AuIn2 (#225), external pressure of 2 GPa / optB88-vdW / volume: 24.3 Å3/atom; vs experimental value: AuIn2 (Fm-3m) at ambient pressure: volume = 22.91 Å³/atom (diffraction)
CaZn2Sb2 (#164), -1.5% (0001) biaxial strain / r²SCAN / volume: 25.0 Å3/atom; vs experimental value: unstrained CaZn2Sb2 (P-3m1): volume = 25.50 Å³/atom (diffraction)
matlockite (PbFCl) (P4/nmm) / GGA-PBEsol / volume: 19.8 Å3/atom; vs experimental value: volume = 20.31 Å³/atom (diffraction)
SrCu2Si2 (#139) / GGA-PBEsol / volume: 16.9 Å3/atom; vs experimental value: volume = 17.64 Å³/atom (diffraction)
Nowotny–Juza lithium zinc phosphide / PET-MAD-S 1.6 (machine-learned potential) / volume: 15.5 Å3/atom; vs experimental value: volume = 16.08 Å³/atom (diffraction)
TlScSe2 (#140) / PET-OMAD-S (machine-learned potential) / volume: 26.7 Å3/atom
rock-salt yttrium arsenide (#225) / PET-OMAD-S (machine-learned potential) / volume: 23.8 Å3/atom; vs experimental value: volume = 24.21 Å³/atom (diffraction)
B2NP (#115), -1% (001) biaxial strain / r²SCAN / volume: 8.5 Å3/atom
NaLi3Te2 (#224) / PET-OMAD-S (machine-learned potential) / volume: 25.2 Å3/atom
rutile-type silica, external pressure of 4 GPa / GGA-PBEsol / volume: 7.8 Å3/atom; vs experimental value: SiO2 (P42/mnm) at ambient pressure: volume = 7.79 Å³/atom (diffraction)
ScPb3S4 (#221) / GGA-PBEsol / volume: 23.8 Å3/atom
Al2AsSb (#115), -1% (001) biaxial strain / GGA-PBEsol / volume: 25.6 Å3/atom
Hf2ZrC2N (#156) / GGA-PBE / volume: 12.4 Å3/atom
MoTi2N3 (I4/mmm) / GGA-PBEsol / volume: 9.5 Å3/atom
AgAl (#194) / EAM (force field) (remark: doubtful: it relaxed to a cell whose proportions differ from the given one's by over 8%) / volume: 16.8 Å3/atom; vs experimental value: AgAl (R-3m): volume = 17.18 Å³/atom (diffraction)
LaH3 (Fm-3m) / PET-OMAD-S (machine-learned potential) / volume: 10.4 Å3/atom